Ir5Al6 (Immm, No. 71)
functional: HSE06
remark: doubtful: it includes the strain energy of another functional's geometry
formation energy from the elements: -1.09 eV atom⁻¹

ZnMn2CrO6 (R3, No. 146), +1.5% biaxial strain parallel to (0001)
functional: HSE06
highest spin magnetic moment among all atomic sites: 3.608 μB

TaTiPt10 (C2/m, No. 12)
functional: r2SCAN
calculated bandgap: 0.00 eV

CsRb2MnO4 (I-4, No. 82), lattice parameters set to CsRb2ReO4 values
functional: r2SCAN
highest spin magnetic moment among all atomic sites: 1.699 μB

NbMoN2 (R-3m, No. 166), P = 12 GPa
functional: optB88-vdW
DOS near E_F (about ±0.2 eV): 0.666 states/eV per atom
average v_F: 5.236 10⁵ m/s

WCu8 (I4/mmm), on the lattice of WNi8
functional: PET-OMat-S (machine-learned potential)
modulus of rigidity (Hill average): 59.09 GPa
Hill Young's modulus E_H: 164.4 GPa
elastic modulus C11: 375.7 GPa
elastic modulus C12: 146.9 GPa
elastic modulus C13: 237.1 GPa
elastic modulus C33: 269.7 GPa

Y2IrZn (P4/mmm)
functional: r2SCAN-L
remark: doubtful
average v_F: 5.311 10⁵ m/s

MgLi2TiS4 (I-42m)
functional: PBEsol
ε(0): 8.3

IrRuZnGa (F-43m, No. 216)
functional: PET-OMat-S (machine-learned potential)
cell volume per atom: 14.0 Å^3/atom

Cu4LiAl (C2/m), -1% uniaxial strain along [001]
functional: r2SCAN
cell volume per atom: 12.0 Å^3/atom

NiHf (P31m, No. 157)
functional: mBEEF
cell volume per atom: 15.4 Å^3/atom

ScSb (scandium monoantimonide) (P63/mmc, No. 194)
functional: PBEsol
cell volume per atom: 25.1 Å^3/atom
observed: ScSb (Fm-3m): volume = 25.14 Å³/atom (diffraction)